DFT results

HISS run on MnW4(100) surface (I4/m), 6.9 Å thick finished: net magnetic moment μ = 0.69 μ_B/atom
HSE06 run on B4Ba2Pd5 (C2/m), carbon-on-boron substitution (9-fold site), substitution level 1/12 finished: DOS near EF (about ±0.4 eV) = 0.192 states/eV per atom
PBEsol run on CuHfPdSi2 (I-4m2) finished: calculated band gap = 0.00 eV
LDA run on NbScSi (P4/nmm) finished: DOS near EF (about ±0.2 eV) = 0.992 states/eV per atom
SCAN+rVV10 run on Al3Hf2Rh (R-3m), germanium-on-aluminum substitution, with 8.33% germanium finished: DOS near EF (about ±0.4 eV) = 0.688 states/eV per atom
PBEsol+D3 run on CuGa2LiSe4 (I-42m) finished: Debye temperature (elastic) = 247.8 K
r2SCAN+rVV10 run on Br6KNaPb2 (R3), neutral bromine-on-lead antisite defect (site 2 of 2), supercell size: 30 atoms, reference: pure elements (remark: doubtful: it includes the strain energy of another functional's geometry) finished: E_f = 3.96 eV
WC run on Ba2LaAu (P4mm), (110) surface, 11.1 Å film finished: calculated band gap = 0.00 eV
mBEEF run on Al2N2TaTi3 (P3m1), oxygen-on-nitrogen substitution (next to 3 Ta and 3 Ti), substitution level 1/8 finished: DOS near EF (about ±0.4 eV) = 0.436 states/eV per atom
r2SCAN run on CaH4O6Se (C2/c), neutral hydrogen vacancy (site 1 of 2), supercell size: 24 atoms, reference: pure elements finished: E_f = 3.19 eV
r2SCAN run on Mo2Ta3W3 (P-1), neutral molybdenum-on-tantalum antisite defect (next to 8 W), supercell size: 32 atoms, reference: pure elements finished: E_f = 0.18 eV
r2SCAN run on Se4SiZr (I41/a) finished: cell volume per atom = 22.3 Å³ per atom
PBE0-1/3 run on argyrodite BrLi6O5P, neutral lithium self-interstitial, simulation box of 52 atoms (remark: doubtful: the moment doesn't fit the electron count, so bands are partly filled on this k-mesh) finished: calculated largest energy gap near the Fermi level = 6.817 eV, calculated energy gap between occupied and unoccupied states = 0.000 eV, M_tot per cell = 0.750 μB, highest spin magnetic moment among all atomic sites = 0.007 μB
rSCAN run on Br2K2Na2O (I4/mmm) (remark: doubtful) finished: reciprocal of the direction-averaged inverse hole effective mass = 1.602 m₀
WC run on In2Ga2Se3Te, neutral Se vacancy (site 3 of 3) in a sheet, 32-atom cell (remark: doubtful) finished: ionization energy = 5.49 eV
LDA run on Zr2S3 (R-3) finished: DOS near EF (about ±0.4 eV) = 0.465 states/eV per atom
r2SCAN run on AlB2-type manganese diboride, arsenic-on-manganese substitution, substitution level 1/8 (remark: not the ground state) finished: lattice parameter a = 3.007 Å, unit-cell parameter c = 3.271 Å, average of the 12 shortest interatomic distances from the doping site = 2.449 Å, per-atom volume change ΔV/V0 = 7.701 %
PBEsol run on AsHgPd5 (P4/mmm), neutral boron interstitial defect, supercell size: 28 atoms, reference: pure elements finished: E_f = 0.51 eV
PBEsol run on InNiO3(001) surface (Pnma), 7.6 Å thick (remark: doubtful) finished: surface energy per unit area = 1.32 J m⁻²
r2SCAN run on As4HfPd4TiZr (P1), neutral palladium vacancy (site 4 of 4), simulation box of 33 atoms finished: mean outward NN displacement Δr around the defect = -0.032 Å, largest atomic shift in the host crystal = 0.132 Å
HSE06 run on BaCoLa2(11-20) surface (P-3m1), 4.1 Å thick finished: DOS near EF (about ±0.2 eV) = 1.120 states/eV per atom
optB88-vdW run on tantalum mononitride (P63/mmc) finished: DOS near EF (about ±0.4 eV) = 0.173 states/eV per atom
HSE06 run on IrNb (P4/mmm), palladium-on-niobium substitution, substitution level 1/16 finished: ΔE_sub = 0.00 eV
r2SCAN+SOC run on CeSi (Pnma) finished: net magnetic moment μ = 0.51 μ_B/atom [measured: saturation moment per atom = 0.875 μB (orthorhombic FeB-type, single crystal)]